Calculated properties

compound; space group; functional; remark; mean atomic volume [Å3/atom]; measured
La8Sb3As2S3; C2/m, monoclinic; HSE; -; 30.0; -
anatase-type zirconium oxide; -; r²SCAN; -; 14.4; ZrO2 (P21/c): volume = 11.88 Å³/atom (diffraction)
Zr4FeCo3; I4/mmm, tetragonal; GGA-PBEsol; doubtful: it relaxed to a cell whose proportions differ from the given one's by over 8%; 15.5; -
Pt3Ag2Cu2; C2/m; GGA-PBEsol; -; 14.5; -